Simulation summary

Within PBEsol, AuGa2PdZr2 (space group P3m1) (P3m1 order with 50% unlike pairs) is found to have a density of states within about 0.4 eV of the Fermi level of 0.591 states/eV per atom.
Within GLLB-SC, Ca2GeSiSr2 (space group Imma) is found to have a hole mass (harmonic mean over directions) of 0.547 m_e.
Within r2SCAN+D3(BJ), O2S (space group Aea2) (remark: doubtful) is found to have a volume of 16.9 Å³/atom. Experimentally, O2S (Aea2) has a volume of 18.45 Å³/atom (143 K, diffraction).
GaNiTa (space group Cmcm) (-2% biaxial strain in the (010) plane) was studied in r2SCAN, where its density of states within about 0.2 eV of the Fermi level equals 0.421 states/eV per atom, its energy relative to the unstrained cell equals 7.396 meV/atom and its mean in-plane stress, positive in tension equals -4.089 GPa.
CdPb5SeTe5 (space group P3m1) was studied in r2SCAN, where its hole mass (harmonic mean over directions) equals 0.225 m_e.
AuLa2LiO2Te2 (space group P-4m2) was studied in PBEsol, where its density equals 7.645 g/cm³, its mean distance to the nearest neighbour equals 2.583 Å, its lattice constant a equals 4.195 Å, its lattice constant c equals 9.492 Å and its mean distance from the Te site to its 4 nearest neighbours equals 2.773 Å.
MgSc2HfN4 (space group P2/m) was studied in LAK, where its calculated smallest direct gap equals 0.394 eV.
Within HSE06, Ga4SbAs3 (space group Pm) is found to have a density of 5.339 g/cm³ and a mean distance to the nearest neighbour of 2.479 Å.
PtMoSe3Te (space group Pm) was studied in rev-vdW-DF2, where its density of states within about 0.2 eV of the Fermi level equals 0.615 states/eV per atom.
MoMnNi2 (space group I4/mmm) was studied in r2SCAN+rVV10 (remark: doubtful), where its density of states within about 0.2 eV of the Fermi level equals 0.638 states/eV per atom, its mean Fermi velocity equals 3.360 10⁵ m/s, its spin polarisation near the Fermi level equals -30.56 % and its largest spin moment on one atom equals 3.006 μB.
Y2Pt2In (space group P4/mbm) was studied in optB88-vdW (remark: doubtful), where its density of states within about 0.2 eV of the Fermi level equals 0.541 states/eV per atom.
Within LDA, IrRh2Fe3Pd2 (space group Fmmm) is found to have a density of states within about 0.2 eV of the Fermi level of 0.899 states/eV per atom, a spin polarisation near the Fermi level of 2.21 % and a largest spin moment on one atom of 2.966 μB.